Computed values

## rhombohedral strontium tantalum nitride SrTaN$_2$ (R$\bar{3}$m)
r2SCAN results
average volume per atom: 13.2 Å^3/atom

## BaGeC (Cmcm)
LDA results
average volume per atom: 23.2 Å^3/atom

## rhombohedral SrCa$_3$N$_2$F$_2$ (R$\bar{3}$m)
HSE06 results
average volume per atom: 16.3 Å^3/atom

## monoclinic titanium niobium telluride TiNbTe$_4$ (C2/m)
r2SCAN+D4 results
average volume per atom: 27.5 Å^3/atom

## triclinic MnIn$_{14}$GeTe$_8$Se$_{16}$ (P1)
r2SCAN+rVV10 results
average volume per atom: 33.2 Å^3/atom

## TeSO6 (P-1)
r2SCAN+D4 results
average volume per atom: 12.8 Å^3/atom

## orthorhombic Ag$_3$PTe$_4$ (Pmn2$_1$)
r2SCAN+rVV10 results
average volume per atom: 29.7 Å^3/atom

## cubic perovskite RbTaO$_3$
PBEsol results
average volume per atom: 13.0 Å^3/atom
experiment: RbTaO3 (C2/m): volume = 16.53 Å³/atom (diffraction)

## orthorhombic potassium gallium titanium oxide KGaTi$_2$O$_6$ (Cmcm)
r2SCAN+rVV10 results
average volume per atom: 13.0 Å^3/atom

## orthorhombic Sc$_{23}$TaTe$_{12}$S$_{24}$ (Pmm2)
HSEsol results
average volume per atom: 24.2 Å^3/atom

## cubic MnRh$_4$Ga$_3$ intermetallic (Fd$\bar{3}$m)
r2SCAN results
average volume per atom: 13.6 Å^3/atom

## AgIn8Al7O24 (P-6m2)
r2SCANh results
average volume per atom: 11.0 Å^3/atom

## orthorhombic titanium oxide Ti$_3$O (Pmma)
r2SCAN results
average volume per atom: 13.4 Å^3/atom
experiment: Ti3O (P-31c): volume = 13.72 Å³/atom (diffraction)

## Sr4Zr3Ti3O16 (C2)
r2SCAN results
average volume per atom: 13.0 Å^3/atom

## double perovskite Ba$_2$ScTaO$_6$ (Fm$\bar{3}$m)
HSE06 results
average volume per atom: 13.9 Å^3/atom

## tetragonal Ca$_2$Sn$_2$SeS$_3$ (I4/mmm)
r2SCAN+rVV10 results
average volume per atom: 24.3 Å^3/atom